TaLiNCl (P-6m2)
functional: DFT (PBEsol)
volume: 13.3 Å³ per atom

La2MgO4 (I4/mmm)
functional: MACE-MPA-0 (machine-learned potential)
volume: 13.8 Å³ per atom

Ga4Sb3P (P-43m)
functional: r2SCAN meta-GGA
volume: 26.5 Å³ per atom

ferroelectric LiTaO3 (R3c)
functional: PET-MAD-S 1.6+D3(BJ) (machine-learned potential)
volume: 10.3 Å³ per atom
expt.: volume 10.57 Å³/atom (293 K, diffraction)

FeCoPt4Ni2 (Pmmm), 1 + 1 superlattice
functional: PET-OMat-S (machine-learned potential)
volume: 13.2 Å³ per atom

CuLiClBr (Pm), superlattice, 2/2 stacking
functional: DFT-LDA
volume: 20.4 Å³ per atom

GaAlSc2N4 (P4/mmm), superlattice, 2/2 stacking
functional: DFT (PBE)
volume: 10.5 Å³ per atom

4H-ZnSe
functional: Stillinger-Weber (force field)
volume: 22.8 Å³ per atom
expt.: ZnSe (F-43m): volume 22.76 Å³/atom (diffraction)

NaCsTe (P4/nmm)
functional: DFT (PBE)
volume: 41.4 Å³ per atom

RuCr2NbC2 (P4mm)
functional: PET-OMat-S (machine-learned potential)
volume: 11.3 Å³ per atom

Al2InN3 (Imm2)
functional: DFT (PBEsol)
volume: 12.1 Å³ per atom

Hg2TeSe (P3m1), superlattice, 4/4 stacking
functional: WC
volume: 32.1 Å³ per atom

AlN (F-43m)
functional: DFT (PBE)
volume: 10.7 Å³ per atom
expt.: AlN (P63mc): volume 10.43 Å³/atom (diffraction)

GaAlLa2O6 (P4/mmm), superlattice, 2/2 stacking
functional: SevenNet-l3i5 (machine-learned potential)
volume: 11.5 Å³ per atom

SnZrSrBaO6 (P4mm), superlattice, 1/1 stacking
functional: MACE-MPA-0+D3(BJ) (machine-learned potential)
volume: 14.4 Å³ per atom

WTaN (R-3m), superlattice, 2/2 stacking
functional: DFT (PBEsol)
volume: 12.6 Å³ per atom